DFT results

rhombohedral Na2LiInBr6 [R3] by r2SCAN → average volume per atom 30 A^3/atom
Cu2HfTe3 [P21/m] by PBEsol → average volume per atom 24 A^3/atom [observed: Cu2HfTe3 (C2/m): volume 24.42 Å³/atom (diffraction)]
rhombohedral ordered Sn1.5Ge1.5Pb [R3m] by PBEsol → average volume per atom 32 A^3/atom
tetragonal Co3CuAl4 [P4/mmm] by r2SCAN → average volume per atom 12 A^3/atom
tetragonal ordered In0.6Al0.4N [I-4m2] by PBEsol → average volume per atom 13 A^3/atom
orthorhombic Al3GaSb2Bi2 [Fmm2], [010] axis strained uniaxially by -2% by PBEsol+D3(BJ) → average volume per atom 29 A^3/atom
Si4C3Ge [Pmm2] by HSE06 → average volume per atom 12 A^3/atom
rhombohedral SbInS3 [R3c] by PET-OMat-S (machine-learned potential) → average volume per atom 26 A^3/atom
trigonal Ga2Al2N3P [P3m1] by r2SCAN → average volume per atom 13 A^3/atom
ramsdellite-type TiO2, at p = 10 GPa by r2SCAN+rVV10 → average volume per atom 10 A^3/atom [observed: TiO2 (Pnma) at ambient pressure: volume 11.43 Å³/atom (diffraction)]
cubic In2MnZnF6 [Fm-3m], biaxial ε∥ = +1%, (110) plane by r2SCAN → average volume per atom 15 A^3/atom
AgSi [Immm] by HSE06 → average volume per atom 18 A^3/atom
cubic SrTiF6 [Fm-3m] by PBEsol → average volume per atom 20 A^3/atom
YSc3In2N6 [P3m1] by SOGGA → average volume per atom 12 A^3/atom
orthorhombic Ta2O5 [Cmmm], biaxial ε∥ = +2%, (001) plane by LDA → average volume per atom 14 A^3/atom [observed: unstrained Ta2O5 (Pmmm): volume 12.73 Å³/atom (diffraction)]
cubic CaMgLa2 [Fm-3m] by optB88-vdW → average volume per atom 34 A^3/atom